r2SCAN meta-GGA run on Mg6Pd3Sn (space group P-3m1) finished: incompressibility = 66 GPa
r2SCAN meta-GGA run on orthorhombic Li2NbO4Ta (space group Pmma) finished: incompressibility = 170 GPa
r2SCAN meta-GGA run on rhombohedral CuSbSn2Te4 (space group R3m) finished: incompressibility = 48 GPa
r²SCAN+rVV10 run on GeSi3S8 (space group P-4) finished: incompressibility = 31 GPa
r2SCAN meta-GGA run on tetragonal AgCuLi4Sb2 (space group P-4m2) finished: incompressibility = 53 GPa
r2SCAN meta-GGA run on tetragonal Cd2GeP4Sn (space group I-4) finished: incompressibility = 69 GPa
r2SCAN meta-GGA run on orthorhombic AuGdO3 (space group Pbcm) finished: incompressibility = 126 GPa
r2SCAN meta-GGA run on cubic AlIrOsTi (space group F-43m) finished: incompressibility = 261 GPa
r²SCAN+rVV10 run on rhombohedral P2S3Se3Sn (space group R3) finished: incompressibility = 23 GPa
r2SCAN meta-GGA run on pyrochlore La2O7Ti2 (space group Fd-3m) finished: incompressibility = 189 GPa
r²SCAN+U run on monoclinic Cu2O11Ta4 (space group C2) finished: incompressibility = 198 GPa
r²SCAN+rVV10 run on Nb2SiTe4 (space group C2/c), no spin finished: incompressibility = 40 GPa
r²SCAN+U run on triclinic O7TiV2 (space group P1) finished: incompressibility = 144 GPa
r2SCAN meta-GGA run on rhombohedral AgAlBe3O5 (space group R-3m) finished: incompressibility = 202 GPa
r2SCAN meta-GGA run on rhombohedral CMo2Tc2 (space group R-3m) finished: incompressibility = 286 GPa
r2SCAN meta-GGA run on Zr3BeB5 (space group P-6m2) finished: incompressibility = 221 GPa
r²SCAN+U run on triclinic HfLa4Ni2O12Ti (space group P-1) finished: incompressibility = 163 GPa
r²SCAN+U run on orthorhombic CoCsNi2O6 (space group Cmcm) finished: incompressibility = 73 GPa
DFT (PBEsol) run on cubic MnTa (space group Pm-3m) finished: incompressibility = 260 GPa
r²SCAN+U run on monoclinic MgO4W (space group C2/m) finished: incompressibility = 126 GPa [expt.: MgO4W (wolframite, P2/c): bulk modulus = 160 GPa (powder, high-pressure x-ray diffraction)]
r2SCAN meta-GGA run on rhombohedral CaNd3Sc4Te8 (space group R3m) finished: incompressibility = 60 GPa
r²SCAN+rVV10 run on In4C6Te5 (space group R3m) finished: incompressibility = 47 GPa
r2SCAN meta-GGA run on orthorhombic Bi3CoHf3Rh2 (space group Imm2) finished: incompressibility = 137 GPa
r²SCAN+rVV10 run on trigonal AlPt2Sb3Ta18 (space group P-3) finished: incompressibility = 211 GPa